DFT results

Calculations on CaZnGe [P4/nmm] with r2SCAN meta-GGA yield a density of states within about 0.2 eV of the Fermi level of 0.143 states/eV per atom.
With MS-PBEl, we obtain for niobium platinum nitride (Nb3PtN) [No. 47] a density of states within about 0.2 eV of the Fermi level of 0.740 states/eV per atom.
Calculations on intermetallic Sr2AgIn3 [No. 8] with BLYP yield a density of states within about 0.2 eV of the Fermi level of 0.525 states/eV per atom.
Calculations on MnCo2Ge [Fm-3m] (at 5 GPa) with MS2 yield a density of states within about 0.2 eV of the Fermi level of 0.332 states/eV per atom, a mean Fermi velocity of 4.814 10⁵ m/s, a spin polarisation near the Fermi level of 99.83 % and a largest spin moment on one atom of 3.070 μB. Measurements on MnCo2Ge (Fm-3m) at ambient pressure find an ordered moment of 3.25 μB (for Mn, XMCD).